Simulation summary

[PET-OMAD-S+D3(BJ) (machine-learned potential)] orthorhombic Ga2Al4Sb3As3 (Pmm2, orthorhombic): elastic-constant Debye temperature TD = 293.7 K
[r2SCAN] tetragonal KN3 (I4/mcm, tetragonal), -3% uniaxial strain along [100]: length of lattice vector c = 7.078 angstrom, density ρ = 2.088 g/cm³, average nearest-neighbor distance ⟨dNN⟩ = 1.609 angstrom, min. N–1NN distance = 1.176 angstrom, distance from N to its farthest first-shell neighbor = 1.176 angstrom, mean ε_trans = 0.932 % [measured: unstrained KN3 (body-centred tetragonal, I4/mcm): density = 2.04 g/cm³; unstrained KN3 (tetragonal, I4/mcm): a = 6.09, c = 7.056 Å (298 K)]
[PBEsol] tetragonal ordered BeCd0.5Hg0.5S2 (I-4, tetragonal): bulk modulus K = 77 GPa
[LDA] GaB2P3 (Imm2): harmonic average of the effective mass of holes over crystal directions = 0.274 m₀, arithmetic mean of the Voigt and Reuss shear moduli = 110.0 GPa, modulus of elasticity (Hill average) = 260.4 GPa, Voigt-Reuss-Hill Poisson ratio ν_VRH = 0.183, Vickers hardness (empirical model) = 16.61 GPa
[r2SCAN] monoclinic InGa3Al2Sb6 (Cm, monoclinic): density ρ = 5.102 g/cm³, average nearest-neighbor distance ⟨dNN⟩ = 2.671 angstrom, unit-cell edge length a = 22.86 angstrom, unit cell dimension b = 4.399 angstrom, length of lattice vector c = 7.610 angstrom, angle β between the conventional lattice vectors a and c = 109.4 degrees
[PBEsol] rhombohedral ordered Mg0.2Cd0.4Zn0.4Te (R3m, rhombohedral): enthalpy of formation = -0.46 eV/atom
[r2SCAN] CsLiMgO2 (C2/m): calculated bandgap = 4.33 eV
[PBEsol] cubic LiMgCuSn (F-43m, cubic): elastic-constant Debye temperature TD = 320.2 K
[LDA] tetragonal ordered Ga0.2Al0.8Sb (I-4, tetragonal): harmonic average of the effective mass of holes over crystal directions = 0.152 m₀
[SevenNet-l3i5 (machine-learned potential)] monoclinic ordered LaSn0.25Ge0.75 (Cm, monoclinic): volume per atom = 28.5 Å^3/atom
[PET-MAD-S 1.6 (machine-learned potential)] rhombohedral Sc2SbTe (R3m, rhombohedral): arithmetic mean of the Voigt and Reuss shear moduli = 37.42 GPa, modulus of elasticity (Hill average) = 94.39 GPa, elastic constant C11 = 113.3 GPa, elastic constant C12 = 35.02 GPa, elastic constant C13 = 46.59 GPa, elastic constant C33 = 110.3 GPa
[PBEsol] tetragonal HfInSe (P4/nmm, tetragonal) (remark: without LO-TO splitting): top zone-centre optical mode = 228 cm⁻¹
[r2SCAN] monoclinic GaVO4 (C2/m, monoclinic): enthalpy of formation = -2.31 eV/atom
[PBEsol+D3(BJ)] monoclinic ordered BaMgTe0.5Se1.5 (Pm, monoclinic): volume per atom = 27.0 Å^3/atom
[PET-OMat-S (machine-learned potential)] SrAg5 (F-43m), at 0.5 GPa (remark: without LO-TO splitting): top zone-centre optical mode = 206 cm⁻¹
[LDA] cubic Fe3Al (Fm-3m, cubic), +3.6% biaxial strain in the (111) plane: average DOS within approximately ±0.2 eV of the Fermi level = 1.117 states/eV per atom, average Fermi velocity = 2.267 10⁵ m/s, DOS spin polarization near EF = -53.30 %, highest spin moment of any atom = 2.463 Bohr magnetons, ΔE vs. the undeformed cell = 40.44 meV/atom, ⟨σ∥⟩ (tension positive) = 14.88 GPa [measured: unstrained Fe3Al (Fm-3m): ordered moment = 1.5 μB (for Fe)]
[PET-OMat-S (machine-learned potential)] trigonal PtZn2 (P-3m1, trigonal) (remark: without LO-TO splitting): top zone-centre optical mode = 192 cm⁻¹
[LDA] cubic RbKNaSb (F-43m, cubic): volume per atom = 31.4 Å^3/atom
[r2SCAN] stannite-type Cu2HgSnS4, +1.5% biaxial strain in the (001) plane (remark: without LO-TO splitting): top zone-centre optical mode = 339 cm⁻¹
[HSE06+D3(BJ)] monoclinic SO3 (P2_1/c, monoclinic), +1.5% shear strain between [001] and [010]: calculated lowest direct band-gap energy E_dir = 7.848 eV, ΔE vs. the undeformed cell = 0.065 meV/atom, stress in shear = 0.095 GPa
[PET-MAD-S 1.6 (machine-learned potential)] AuGaS2 (I-42d) (remark: without LO-TO splitting): top zone-centre optical mode = 353 cm⁻¹
[HSE06] rhombohedral RbLaO2 (R3m, rhombohedral), on the lattice of CsLaO2: calculated bandgap = 4.43 eV
[WC] tetragonal WMn2Pt (P4/mmm, tetragonal): average DOS within approximately ±0.2 eV of the Fermi level = 0.764 states/eV per atom, average Fermi velocity = 3.840 10⁵ m/s, DOS spin polarization near EF = -33.38 %, highest spin moment of any atom = 1.102 Bohr magnetons
[r²SCAN+rVV10] tetragonal Ni5SbTe2 (I4/mmm, tetragonal), at 4 GPa: volume per atom = 15.9 Å^3/atom
[PBEsol] monoclinic Sc2SeS2 (Pm, monoclinic): polycrystalline longitudinal sound velocity = 4.799 km/s, polycrystalline shear wave velocity = 2.747 km/s, elastic-constant Debye temperature TD = 323.8 K
[SG4] tetragonal ordered ZnIn0.5Ga0.5 (P4/mmm, tetragonal): average DOS within approximately ±0.2 eV of the Fermi level = 0.346 states/eV per atom
[r2SCAN] trigonal CoAuCu (P3m1, trigonal), +3% biaxial strain in the (11-20) plane, other dimensions held (remark: without LO-TO splitting): top zone-centre optical mode = 204 cm⁻¹
[r²SCAN+rVV10] trigonal ordered TiS0.5SeTe0.5 (P3m1, trigonal): frequency of the lowest Γ-point optical mode (negative values denote imaginary frequencies) = 27.72 cm⁻¹
[r2SCAN] monoclinic Ag5Sn (C2, monoclinic) (remark: without LO-TO splitting): top zone-centre optical mode = 157 cm⁻¹
[MS0] half-Heusler AuCaBi: average DOS within approximately ±0.2 eV of the Fermi level = 0.116 states/eV per atom
[PET-OMat-S (machine-learned potential)] tetragonal Ag2CdI4 (P-42m, tetragonal): enthalpy of formation = -0.54 eV/atom
[PBEsol] NbWMo4 (Cmm2): frequency of the lowest Γ-point optical mode (negative values denote imaginary frequencies) = 68.45 cm⁻¹, λep = 0.318, mean free path le of conduction electrons at room temperature = 14.37 nm